Computed values

Crystal & Space group & System & Theory & Remark & Atomic volume [A^3/atom] & observed \\
\hline
In$_5$BN$_5$As & #8 & - & DFT (r2SCAN) & doubtful: the cells may differ in a second way, such as a distortion that only some of them made, so their differences needn't come from the stated change & 16.5 & - \\
C5FeO5 & C2/c & +1.2% biaxial strain in the (100) plane & HSE06+D3 & - & 16.2 & unstrained C5FeO5 (C2/c): volume 16.01 Å³/atom (diffraction) \\
TiMoNiRu$_5$ & #25 & - & DFT (r2SCAN) & - & 13.7 & - \\
C$_{18}$H$_8$N$_4$O$_2$ & #12 & - & HSE06+D3 & - & 9.9 & volume 10.04 Å³/atom (296 K, diffraction) \\
ordered Nb$_2$MoSi$_{1.5}$Ge$_{0.5}$ & #8 & - & DFT-PBEsol & - & 15.3 & - \\
Au$_5$In$_2$Sn$_2$ & #164 & pressurized to 0.5 GPa & DFT-PBEsol & - & 21.2 & - \\
Mg$_2$GeO$_4$ & #122 & - & PBEsol+U & - & 12.1 & Mg2GeO4 (Fd-3m): volume 10.01 Å³/atom (diffraction) \\
C$_8$H$_4$N$_2$ & #14 & pressurized to 1 GPa & HSE06+D3 & - & 10.6 & C8H4N2 (P21/c) at ambient pressure: volume 11.77 Å³/atom (293 K, diffraction) \\
Na$_2$Li$_2$SrP$_2$ & #166 & - & LC-ωPBE & - & 20.3 & - \\
Ba$_3$NiNb$_2$O$_9$ & #164 & -0.75% uniaxial strain parallel to [11$\bar{2}$0] & DFT (r2SCAN) & - & 13.5 & - \\
SnReMoS6 & P3m1 & - & rev-vdW-DF2 & - & 19.3 & - \\
K$_2$UO$_4$ & #139 & - & hybrid DFT (HSE06) & - & 17.8 & volume 17.62 Å³/atom (diffraction) \\
CaYAg$_2$Sn$_2$ & #164 & - & PET-MAD-S 1.6 (machine-learned potential) & - & 24.3 & - \\
Cu$_4$RuAl$_5$ & #123 & - & PET-OMat-S (machine-learned potential) & - & 13.3 & - \\
Cd4ZnS5 & R3m & - & PET-MAD-S 1.6 (machine-learned potential) & - & 24.2 & - \\
C$_{22}$H$_{24}$S$_2$ & #2 & pressurized to 2 GPa & HSE06+D3 & - & 8.3 & C22H24S2 (P-1) at ambient pressure: volume 9.79 Å³/atom (300 K, diffraction) \\
Al$_2$Se$_3$S$_2$ & #8 & - & DFT (LDA) & - & 21.7 & - \\
Ba6Zn2CdIn3 & Immm & - & DFT (r2SCAN) & - & 37.2 & - \\
SrNiSn$_3$ & #107 & - & PET-OMat-S (machine-learned potential) & - & 25.1 & volume 24.44 Å³/atom (diffraction) \\
TiRhAuSn & #216 & - & DFT-PBEsol & - & 16.7 & - \\
Ga3AlN2As2 & Pm & - & DFT-PBEsol & - & 16.1 & - \\
LiMnPO$_5$ & #2 & - & DFT-PBEsol & - & 9.9 & - \\
Sr$_2$TiRuO$_6$ & #139 & - & PET-OMat-S (machine-learned potential) & - & 12.3 & - \\
Mg$_4$La$_2$AuAg & #38 & +3.6% equibiaxial strain in (010) & DFT (r2SCAN) & - & 25.5 & - \\
CsBrCl$_2$ & #194 & +3% equibiaxial strain in (0001) & vdW-DF & - & 52.4 & - \\
InAl3PAs3 & Pmm2 & - & DFT (r2SCAN) & - & 23.5 & - \\
Fe9O10 & P-1 & - & DFT (r2SCAN) & not the ground state & 10.0 & - \\
Cu$_2$ZnSnS$_2$Se$_2$ & #1 & P1 ordered phase, 50% dissimilar pairs & DFT-PBEsol & - & 21.1 & - \\
In2GeTe4 & I-4m2 & - & DFT-PBEsol & - & 29.3 & - \\
InSH & Pm & +1% uniaxial strain along [001] & rev-vdW-DF2 & - & 22.9 & - \\
AlRu$_2$MoN$_4$ & #156 & - & DFT-PBEsol & - & 10.1 & - \\
SrZnO$_2$ & #166 & -2% equibiaxial strain in (10$\bar{1}$0) & MACE-MPA-0 (machine-learned potential) & - & 19.0 & unstrained SrZnO2 (Pnma): volume 13.90 Å³/atom (diffraction) \\